At the PBE0 level, orthorhombic perovskite ZrSrO3 [Pnma] shows a volume of 14 Å³/atom. In experiments on it, the volume is 13.79 Å³/atom (diffraction). At the HSE06 level, NbInO3 [Fd-3m] shows a volume of 15 Å³/atom. According to r²SCAN+rVV10, ZnLi2SiS4 [I-4] has a volume of 19 Å³/atom. At the r²SCAN level, Nb5Se2 [I4/mmm] shows a volume of 19 Å³/atom. According to PBEsol, Bi2Ac3Te [Immm] has a volume of 38 Å³/atom. According to r²SCAN, SrAu4Zn6 [P-6m2] has a volume of 18 Å³/atom. At the r²SCAN level, Ce2SrBaO6 [P21/m] shows a volume of 17 Å³/atom. At the r²SCAN level, AgGdSb2 [P4/nmm] shows a volume of 25 Å³/atom. At the r²SCAN+rVV10 level, half-Heusler SnNiTi shows a volume of 17 Å³/atom. As measured, it has a volume of 17.47 Å³/atom (diffraction). At the r²SCAN+U level, VSr2Cl6 [P21/c] shows a volume of 25 Å³/atom. According to r²SCAN+rVV10, Bi2SrO6 [P-31m] has a volume of 16 Å³/atom. Experimentally, it has a volume of 15.77 Å³/atom (diffraction). According to r²SCAN, In3Cu2La3 [Cmcm] has a volume of 26 Å³/atom. At the r²SCAN level, Al5Ag3Ba [Cmcm] shows a volume of 21 Å³/atom. According to r²SCAN, MgLi2O2 [P-3m1] has a volume of 8 Å³/atom. According to r²SCAN, AgPtTh [Cmcm] has a volume of 23 Å³/atom. According to r²SCAN+rVV10, InCaN [P4/nmm] has a volume of 18 Å³/atom.